Simulation summary

When tetragonal SrVNO2 [P4mm] is calculated with DFT (PBEsol) (remark: doubtful), the mean electronic relative permittivity is 6.801, the mean lattice thermal conductivity at 300 K is 6.942 W/(m K), the lattice thermal conductivity across the c axis at 300 K is 8.273 W/(m K), the mean lattice thermal conductivity at 300 K with a single isotope of each element is 6.958 W/(m K) and the long-wavelength refractive index (mean over directions) is 2.608. When tetragonal BaZnTiSe4 [P4/nbm] is calculated with SevenNet-0 (machine-learned potential), the elastic constant C44 is 9.39 GPa, the Poisson's ratio (Hill average) is 0.298, the longitudinal speed of sound in a polycrystal is 2.767 km/s, the transverse speed of sound in a polycrystal is 1.483 km/s and the elastic Debye temperature is 158.3 K. When monoclinic MgInAlSe2S2 [C2] is calculated with DFT (PBEsol), the bulk modulus is 33 GPa. We ran MACE-MPA-0 (machine-learned potential) on orthorhombic NbSi2 [Cmcm] (+2.4% equibiaxial strain in (001)) and found that its lowest optical phonon at the zone centre (negative if imaginary) is 58.48 cm⁻¹. We ran DFT (PBEsol) on orthorhombic LiCu3 [Pmm2] (lattice fixed to that of PdCu3) and found that its phonon-limited resistivity at 300 K is 5.3 μΩ cm. We ran hybrid DFT (HSE06) on cubic VCu [Pm-3m] and found that its volume is 12.7 Å³/atom. We ran hybrid DFT (HSE06) on orthorhombic LiMgTlO3 [Imm2] and found that its calculated smallest direct gap is 2.713 eV. We ran PET-OMat-S (machine-learned potential) on tetragonal HfIn2Ga [I-4m2] (lattice fixed to that of HfIn2Al) (remark: without LO-TO splitting) and found that its highest zone-center phonon frequency is 164 cm-1. We ran DFT (r2SCAN) on rhombohedral In2Al5As4Bi3 [R3m] (uniaxial strain ε = +0.8% along [1-100]) and found that its energy relative to the unstrained cell is 0.432 meV/atom and its uniaxial stress, positive in tension is 0.610 GPa. We ran rVV10 on rhombohedral Ga2O3 [R-3] and found that its calculated smallest direct gap is 2.955 eV. Experimentally, Ga2O3 (β, C2/m) has a smallest direct gap of 4.9 eV (ARPES). We ran hybrid DFT (HSE06) on epsilon-FeSi and found that its calculated smallest direct gap is 1.515 eV. Measurements on it find a smallest direct gap of 0.07 eV (cubic FeSi (B20), single crystal, 7 K, spectroscopic ellipsometry). We ran hybrid DFT (HSE06) on cubic NbCo4Al [F-43m] (uniaxial strain ε = +1.5% along [001]) and found that its lowest optical phonon at the zone centre (negative if imaginary) is -41.50 cm⁻¹. We ran HISS on orthorhombic Ta5Ru [Cmmm] (uniaxial strain ε = +4.5% along [100]) and found that its volume is 17.4 Å³/atom. We ran MACE-MPA-0 (machine-learned potential) on tetragonal TiO2 [I4/mmm] and found that its formation energy is -3.16 eV/atom. In the lab, TiO2 (phase not stated) shows a formation enthalpy of -939.7 kJ/mol (298.15 K). We ran DFT (PBEsol) on Y3RuNi2 [P4/mmm] and found that its phonon-limited resistivity at 300 K is 11.3 μΩ cm. We ran DFT (PBEsol) on AuAsO4 [C2/c] (remark: doubtful: it relaxed to a cell whose proportions differ from the given one's by over 8%) and found that its formation energy is -0.77 eV/atom. We ran DFT (r2SCAN) on Ca4SeTe3 [Cmmm] and found that its hole mass (harmonic mean over directions) is 0.392 m_e. We ran rSCAN on hexagonal Ga2Sb [P63/mmc] and found that its density of states within about 0.4 eV of the Fermi level is 0.331 states/eV per atom. We ran rVV10 on Ti3S4Te2 [P-3m1] and found that its bulk modulus is 38 GPa. When monoclinic Zn4TeS3 [Pm] is calculated with DFT (r2SCAN), the mean electron effective mass is 0.21 m_e. When monoclinic Li2LaInTe4 [P2/m] is calculated with DFT (r2SCAN), the density is 5.413 g/cm³, the mean distance to the nearest neighbour is 2.994 Å, the lattice constant a is 7.522 Å, the lattice constant b is 4.387 Å, the lattice constant c is 7.639 Å and the β of the conventional cell is 108.8 °. We ran DFT (r2SCAN) on orthorhombic HgF2 [Pnma] (+3% [100] uniaxial strain, lateral dimensions fixed) (remark: without LO-TO splitting) and found that its highest zone-center phonon frequency is 373 cm-1. We ran DFT (r2SCAN) on tetragonal Zr2PdIrCu2In2 [P-4m2] and found that its formation energy is -0.52 eV/atom. We ran DFT (r2SCAN) on tetragonal Zr2Sn [I4/mmm] and found that its bulk modulus is 110 GPa.